| crystal | symmetry | theory | remark | result | expt. |
|---|---|---|---|---|---|
| Mn2Fe | I4/mmm | r²SCAN | - | largest atomic magnetic moment 3.31 Bohr magnetons; Js 0.00 T; magnitude of the spin polarization at the Fermi level 0.00 % | - |
| Ni5Mn | Cmmm, orthorhombic | r²SCAN | - | largest atomic magnetic moment 3.53 Bohr magnetons; Js 1.24 T; magnitude of the spin polarization at the Fermi level 50 %; lowest energy among non-FM spin configurations, referenced to FM 54 meV per magnetic atom | - |
| Co2TaAl | Fm-3m | r²SCAN | - | largest atomic magnetic moment 1.18 Bohr magnetons; Js 0.45 T; magnitude of the spin polarization at the Fermi level 100 %; lowest energy among non-FM spin configurations, referenced to FM 131 meV per magnetic atom | ordered moment 0.75 μB (for Co), saturation moment per atom 0.375 μB (L2_1) |
| FeBaF4 | Cmc21, orthorhombic | r²SCAN+U | - | largest atomic magnetic moment 3.42 Bohr magnetons; Js 0.00 T; lowest energy among non-FM spin configurations, referenced to FM -19 meV per magnetic atom | ordered moment 4.1 μB (for Fe, 4.2 K) |
| CoSc6Te2 | P-62m, hexagonal | r²SCAN | - | largest atomic magnetic moment 1.12 Bohr magnetons; Js 0.00 T; magnitude of the spin polarization at the Fermi level 0.00 %; lowest energy among non-FM spin configurations, referenced to FM -16 meV per magnetic atom | - |
| Y2Fe2Co15 | R-3m | r²SCAN | - | largest atomic magnetic moment 2.92 Bohr magnetons; Js 1.47 T; magnitude of the spin polarization at the Fermi level 54 %; lowest energy among non-FM spin configurations, referenced to FM 137 meV per magnetic atom | - |
| Ni13Fe3 | P-6m2, hexagonal | r²SCAN | - | largest atomic magnetic moment 3.15 Bohr magnetons; Js 1.24 T; magnitude of the spin polarization at the Fermi level 64 %; lowest energy among non-FM spin configurations, referenced to FM 35 meV per magnetic atom | - |
| Th2C | R-3m, rhombohedral | r²SCAN | - | largest atomic magnetic moment 0.04 Bohr magnetons; Js 0.03 T; magnitude of the spin polarization at the Fermi level 11 % | - |
| CrSiS3 | R-3, rhombohedral | r²SCAN+rVV10 | - | largest atomic magnetic moment 2.75 Bohr magnetons; Js 0.00 T; lowest energy among non-FM spin configurations, referenced to FM -34 meV per magnetic atom | - |
| Y6C3Te2 | C2/m, monoclinic | r²SCAN+rVV10 | the magnetic order is undecided | largest atomic magnetic moment 0.04 Bohr magnetons; Js 0.06 T; magnitude of the spin polarization at the Fermi level 18 % | - |
| alpha′-V2NaO5 | - | r²SCAN+U | - | largest atomic magnetic moment 0.39 Bohr magnetons; Js 0.00 T; lowest energy among non-FM spin configurations, referenced to FM -8 meV per magnetic atom | - |
| Au4Mn | I4/m, tetragonal | r²SCAN | - | largest atomic magnetic moment 4.29 Bohr magnetons; Js 0.60 T; magnitude of the spin polarization at the Fermi level 6 %; lowest energy among non-FM spin configurations, referenced to FM 55 meV per magnetic atom | ordered moment 4.15 μB (for Mn, ordered alloy), saturation moment per atom 0.83 μB (Ni4Mo type, extrapolated to 0 K) |